Al$_{3}$PAs$_{2}$ (space group P3m1, #156), at 4 GPa by PBEsol -> calculated smallest direct gap 2.328 eV
ZrN (space group P6$_{3}$/mmc, #194), started as P-3m1 by LAK -> volume 12.4 Å³ per atom [observed: ZrN (Fm-3m): volume 11.99 Å³/atom (diffraction)]
ZrGeSi$_{2}$O$_{8}$ (space group C2, #5), -3% biaxial strain in the (100) plane by PBEsol -> lattice constant a 7.400 Å, lattice constant b 7.174 Å, lattice constant c 7.157 Å, density 3.043 g/cm³, mean distance to the nearest neighbour 1.674 Å, shortest distance from Zr to its first shell of neighbours 1.940 Å
WNbSe$_{2}$Te$_{2}$ (space group P$\bar{6}$m2, #187) by rev-vdW-DF2 -> volume 23.5 Å³ per atom
Hg3Cd3STe5 (space group Pmmm), at 6 GPa by SevenNet-l3i5 (machine-learned potential) -> volume 25.3 Å³ per atom
Ba2H6CoO6 (space group P21/c), +3.6% biaxial strain in the (010) plane by PBE -> net magnetic moment 0.20 μB per atom
Nb$_{2}$VCN$_{2}$ (space group I4mm, #107) by MACE-MPA-0 (machine-learned potential) -> volume 10.5 Å³ per atom
Ge$_{3}$CO$_{8}$ (space group C2, #5), on the lattice of Si3CO8 by HSE06@PBE -> calculated band gap 5.40 eV
trigonal ordered PbZnSe$_{0.5}$S$_{0.5}$Te (space group P3m1) by PBEsol -> formation energy -0.34 eV per atom
alpha-GaN, +1.2% uniaxial strain along [1-100] by PBEsol -> volume 11.4 Å³ per atom [observed: unstrained GaN (P63mc): volume 11.52 Å³/atom (diffraction)]
AlFe$_{2}$B$_{2}$ MAB phase by SCAN (remark: doubtful: it includes the strain energy of another functional's geometry) -> formation energy -0.38 eV per atom
NiCu$_{2}$KF$_{7}$ (space group C2/c, #15) by PBE+U -> volume 13.5 Å³ per atom